Compound  Symmetry  Theory  Volume by a learned potential, on a structure that it relaxed and DFT didn't [Å³ per atom]  Formation energy by a learned potential, on a structure that it relaxed and DFT didn't [eV per atom]  Energy above rivals by a learned potential, on a structure that it relaxed and DFT didn't [meV per atom]  observed
Na4In5Ge29  F-43m, No. 216  a learned potential, on a structure that the potential relaxed and DFT didn't  25.15  0.064  116  -
NaCaPtH6  F-43m, No. 216  a learned potential, on a structure that the potential relaxed and DFT didn't  10.07  -0.390  77  -
CsSn2B3O9  P-3c1, No. 165  a learned potential, on a structure that the potential relaxed and DFT didn't  12.75  -2.329  102  -
Cs2Cu3S3  P6_3/mcm, No. 193  a learned potential, on a structure that the potential relaxed and DFT didn't  27.12  -0.687  89  -
Li2RuSi  F-43m, No. 216  a learned potential, on a structure that the potential relaxed and DFT didn't  12.00  -0.274  84  -
SrY2Pt  P-6m2, No. 187  a learned potential, on a structure that the potential relaxed and DFT didn't  33.51  -0.437  264  -
Na3BO3 (sodium orthoborate)  P6_3/m, No. 176  a learned potential, on a structure that the potential relaxed and DFT didn't  12.02  -2.197  34  Na3BO3 (P21/c): volume 12.18 Å³/atom (diffraction)
MgTaN2  P6_3/mmc, No. 194  a learned potential, on a structure that the potential relaxed and DFT didn't  10.26  -1.219  65  -
AlSnF5  P4, No. 75  a learned potential, on a structure that the potential relaxed and DFT didn't  13.84  -3.216  42  -
Li2HPO4 (dilithium hydrogen phosphate)  Pmn2_1, No. 31  a learned potential, on a structure that the potential relaxed and DFT didn't  9.72  -2.367  29  -
NaAuF4 (sodium tetrafluoroaurate)  C2/m, No. 12  a learned potential, on a structure that the potential relaxed and DFT didn't  13.99  -1.786  16  NaAuF4 (I4/mcm): volume 13.90 Å³/atom (diffraction)
ScMg6In3B8  P-6m2, No. 187  a learned potential, on a structure that the potential relaxed and DFT didn't  13.67  -0.245  25  -
Ba8Cd  I4/mmm, No. 139  a learned potential, on a structure that the potential relaxed and DFT didn't  55.96  -0.058  18  -
Lu4YNiCu2  P4/mmm, No. 123  a learned potential, on a structure that the potential relaxed and DFT didn't  21.63  -0.227  33  -
SnF2  I4mm  a learned potential, on a structure that the potential relaxed and DFT didn't  17.67  -2.257  110  SnF2 (C2/c): formation enthalpy -648.5 kJ/mol (298.15 K); SnF2 (P212121): volume 18.11 Å³/atom (diffraction)
BaIn3P  P4/nmm, No. 129  a learned potential, on a structure that the potential relaxed and DFT didn't  29.34  -0.419  163  -
Li2PtH3  Immm, No. 71  a learned potential, on a structure that the potential relaxed and DFT didn't  8.91  -0.410  28  -
In7Ta4F24  P-1, No. 2  a learned potential, on a structure that the potential relaxed and DFT didn't  17.44  -2.715  52  -
Ta3O7F  Cmmm, No. 65  a learned potential, on a structure that the potential relaxed and DFT didn't  12.05  -3.082  62  -
Ni4Be3Si3  P3m1, No. 156  a learned potential, on a structure that the potential relaxed and DFT didn't  10.90  -0.419  20  -
Li2Pd3Cu2  P-3m1, No. 164  a learned potential, on a structure that the potential relaxed and DFT didn't  13.15  -0.248  49  -
NbP5O15  C2  a learned potential, on a structure that the potential relaxed and DFT didn't  13.54  -2.358  61  -
Ag9O4  R-3m, No. 166  a learned potential, on a structure that the potential relaxed and DFT didn't  16.00  0.016  89  -
YNiPt3Cu  P-6m2, No. 187  a learned potential, on a structure that the potential relaxed and DFT didn't  16.24  -0.600  74  -